Calculated properties

- silver aluminium telluride (AgAlTe2) (Pmn2_1), (100) in-plane biaxial strain of -0.8%: DFT-PBEsol V/N 29.9 Å³/atom [experiment: unstrained AgAlTe2 (I-42d): volume 29.31 Å³/atom (diffraction)]
- delafossite silver gallium oxide (R-3m): PBEsol+D3(BJ) V/N 11.7 Å³/atom [experiment: AgGaO2 (Pna21): volume 13.59 Å³/atom (293 K, diffraction)]
- NbVMn2 (Fm-3m): mBEEF V/N 12.9 Å³/atom
- AgSn4 (I4/mmm): vdW-DF-cx V/N 24.6 Å³/atom
- niobium diselenide (NbSe2) (P4_2/mnm), 2.5 GPa: SevenNet-0 (machine-learned potential) V/N 23.6 Å³/atom [experiment: NbSe2 (P-6m2) at ambient pressure: volume 21.56 Å³/atom (diffraction)]
- ordered PbS0.25Se0.5Te0.25 (P2/m): r²SCAN+rVV10 V/N 29.6 Å³/atom
- ordered LiIn0.5Ga0.5SeTe (C2): DFT-r2SCAN V/N 28.1 Å³/atom
- Sr2AgO2Br (R-3m): PET-MAD-S 1.6 (machine-learned potential) V/N 23.2 Å³/atom
- MgLaAg2Ga2 (P-3m1): DFT-r2SCAN V/N 21.1 Å³/atom
- CaY2SbN (P4/mmm): DFT-PBEsol V/N 21.3 Å³/atom
- ordered MgS0.5Te0.5 (P3m1): CHGNet 0.3.0 (machine-learned potential) V/N 28.3 Å³/atom
- NbRuMo2 (P4/mmm): PET-OMAD-S (machine-learned potential) V/N 15.4 Å³/atom
- GaNbO4 (P2/c): DFT-r2SCAN V/N 10.6 Å³/atom [experiment: GaNbO4 (C2): volume 12.59 Å³/atom (diffraction)]
- Sc3RuGa2Al3 (P-62m): AM05 V/N 17.3 Å³/atom
- GaAlBAs3 (P3m1), 10 GPa: PET-OMat-S (machine-learned potential) V/N 18.3 Å³/atom
- Mg2Ti3Ag (P4/mmm): optB88-vdW (remark: doubtful: it relaxed to a cell whose proportions differ from the given one's by over 8%) V/N 18.2 Å³/atom
- ordered W0.625Mo0.375 (P-4m2): HISS V/N 15.8 Å³/atom
- In7P5Sb2 (R3m): PET-MAD-S 1.6 (machine-learned potential) V/N 28.1 Å³/atom
- Rb4Li2BiSb (Amm2): DFT (LDA) V/N 36.8 Å³/atom
- monoclinic barium carbonate (P2_1/m): DFT-r2SCAN V/N 15.7 Å³/atom [experiment: BaCO3 (Pnma): volume 15.19 Å³/atom (diffraction)]
- LaLuCu2O2Se2 (P4mm), (100) in-plane biaxial strain of -1%: DFT-PBEsol V/N 16.1 Å³/atom
- rhombohedral lanthanum orthoferrite, (0001) in-plane biaxial strain of +1.2%: r²SCAN+rVV10 V/N 12.3 Å³/atom [experiment: unstrained LaFeO3 (Pnma): volume 12.11 Å³/atom (diffraction)]
- MgZn5Se4Te2 (P3m1): PET-OMat-S (machine-learned potential) V/N 26.2 Å³/atom
- TiAgAl2 (P-6m2): BEEF-vdW V/N 16.7 Å³/atom
- ZrIrCuAl (F-43m): SevenNet-l3i5 (machine-learned potential) V/N 15.4 Å³/atom
- karrooite (magnesium dititanate): N12 V/N 11.1 Å³/atom [experiment: volume 11.37 Å³/atom (diffraction)]
- HfIrCu (Cmcm), -0.8% biaxial strain in the (010) plane: HSE12+SOC V/N 16.0 Å³/atom
- AuAg2Sn (P4/mmm): N12 V/N 18.6 Å³/atom
- antiperovskite Ca3SnO: DFT-PBEsol V/N 21.8 Å³/atom [experiment: volume 22.59 Å³/atom (diffraction)]
- MgY2Al (Fm-3m): OFR2 V/N 24.4 Å³/atom
- V6Mo (R-3), (0001) in-plane biaxial strain of +3%: DFT-PBEsol V/N 13.5 Å³/atom
- RbLiHfF6 (P312): LAK V/N 16.6 Å³/atom